orthorhombic TiIr3Al8 (space group Cmmm, orthorhombic) / MACE-MPA-0 (machine-learned potential) (remark: without LO-TO splitting) / highest optical phonon frequency at Γ: 399 1/cm
BeZnSeTe (space group P3m1) / PBE (remark: without LO-TO splitting) / highest optical phonon frequency at Γ: 451 1/cm
trigonal B2NP (space group P3m1, trigonal), [0001] axis strained by +3%, remaining dimensions unchanged / PBEsol (remark: without LO-TO splitting) / highest optical phonon frequency at Γ: 891 1/cm
TiHfSe4 (space group Imma) / PBE (remark: without LO-TO splitting) / highest optical phonon frequency at Γ: 268 1/cm
bismoclite (BiOCl) / revPBE+D3(BJ) (remark: without LO-TO splitting) / highest optical phonon frequency at Γ: 487 1/cm
tetragonal MnCo7 (space group P4/mmm, tetragonal) / MEAM (force field) (remark: without LO-TO splitting) / highest optical phonon frequency at Γ: 245 1/cm
trigonal BaCd2P2 (space group P-3m1, trigonal) / PET-OMAD-S (machine-learned potential) (remark: without LO-TO splitting) / highest optical phonon frequency at Γ: 254 1/cm; vs measured: highest zone-centre phonon 262 cm⁻¹ (powder, Raman)
cubic TiCo2Hg (space group Fm-3m, cubic) / PBE (remark: without LO-TO splitting) / highest optical phonon frequency at Γ: 218 1/cm
TiSi (space group Cmmm), -2.4% uniaxial strain along [001] / MACE-MPA-0 (machine-learned potential) (remark: without LO-TO splitting) / highest optical phonon frequency at Γ: 392 1/cm
monoclinic B4P2AsSb (space group Cm, monoclinic) / r2SCAN (remark: without LO-TO splitting) / highest optical phonon frequency at Γ: 768 1/cm
rhombohedral La4Si3O12 (space group R-3, rhombohedral) / MACE-MPA-0 (machine-learned potential) (remark: without LO-TO splitting) / highest optical phonon frequency at Γ: 799 1/cm
orthorhombic ScInN2 (space group Pmmn, orthorhombic) / PBE (remark: without LO-TO splitting) / highest optical phonon frequency at Γ: 550 1/cm
HfSnS4 (space group P-4m2) / MACE-MPA-0 (machine-learned potential) (remark: without LO-TO splitting) / highest optical phonon frequency at Γ: 302 1/cm
cubic SrF2 (space group Fm-3m, cubic) / PBEsol (remark: without LO-TO splitting) / highest optical phonon frequency at Γ: 283 1/cm; vs measured: highest zone-centre phonon 383 cm⁻¹ (fluorite, 300 K)
MgI2, isolated sheet / MS2 (remark: without LO-TO splitting) / highest optical phonon frequency at Γ: 289 1/cm
AlIn2N3 (space group P-3m1) / LDA (remark: without LO-TO splitting) / highest optical phonon frequency at Γ: 619 1/cm
Na2CrFeF6 (space group C2/m) / CHGNet 0.3.0 (machine-learned potential) (remark: without LO-TO splitting) / highest optical phonon frequency at Γ: 392 1/cm
tetragonal In4P3As (space group P-4m2, tetragonal) / GFN1-xTB (tight binding) (remark: without LO-TO splitting) / highest optical phonon frequency at Γ: 349 1/cm
tetragonal AlGaBi2 (space group P4/mmm, tetragonal) / PET-OMAD-S (machine-learned potential) (remark: without LO-TO splitting) / highest optical phonon frequency at Γ: 144 1/cm
tetragonal Cu2AlGaS4 (space group I-4, tetragonal), -2% biaxial strain parallel to (001) / PBE (remark: without LO-TO splitting) / highest optical phonon frequency at Γ: 429 1/cm
Co5NiGe3Si3 (space group Imm2) / SevenNet-l3i5 (machine-learned potential) (remark: doubtful: it relaxed to a cell whose proportions differ from the given one's by over 8%; without LO-TO splitting) / highest optical phonon frequency at Γ: 318 1/cm
cubic NiCu2 (space group Fm-3m, cubic) / PBEsol (remark: without LO-TO splitting) / highest optical phonon frequency at Γ: 275 1/cm
NaCl-type LaAs / PBE (remark: without LO-TO splitting) / highest optical phonon frequency at Γ: 122 1/cm
Hf4Si3Ge (space group P2/m) / PET-MAD-S 1.6 (machine-learned potential) (remark: without LO-TO splitting) / highest optical phonon frequency at Γ: 360 1/cm
monoclinic CdHgZn2Te4 (space group Cm, monoclinic) / Stillinger-Weber (force field) (remark: without LO-TO splitting) / highest optical phonon frequency at Γ: 263 1/cm
trigonal ZrSn3S8 (space group P-3m1, trigonal) / rVV10 (remark: without LO-TO splitting) / highest optical phonon frequency at Γ: 333 1/cm
rhombohedral Al4C3 (space group R-3m), +3% biaxial strain in the (0001) plane / PET-MAD-S 1.6+D3(BJ) (machine-learned potential) (remark: without LO-TO splitting) / highest optical phonon frequency at Γ: 885 1/cm; vs measured: unstrained Al4C3 (R-3m): highest zone-centre phonon 864.4 cm⁻¹ (powder, Raman)
rhombohedral Hf2FePt3 (space group R-3m, rhombohedral) / MACE-MPA-0 (machine-learned potential) (remark: without LO-TO splitting) / highest optical phonon frequency at Γ: 309 1/cm
TaW3 (space group P2/m) / PBE (remark: without LO-TO splitting) / highest optical phonon frequency at Γ: 204 1/cm
zincblende ZnS (space group F-43m, cubic), (001) biaxial strain, ε∥ = -3.6%, ε⊥ = 0 / PET-OMat-S (machine-learned potential) (remark: without LO-TO splitting) / highest optical phonon frequency at Γ: 300 1/cm; vs measured: unstrained ZnS (F-43m): highest zone-centre phonon 278 cm⁻¹ (at 16 K, by Raman scattering)
TaNb3Co8 (space group P-4m2) / MACE-MPA-0 (machine-learned potential) (remark: without LO-TO splitting) / highest optical phonon frequency at Γ: 319 1/cm
δ-TiH2 / PET-OMat-S (machine-learned potential) (remark: without LO-TO splitting) / highest optical phonon frequency at Γ: 1274 1/cm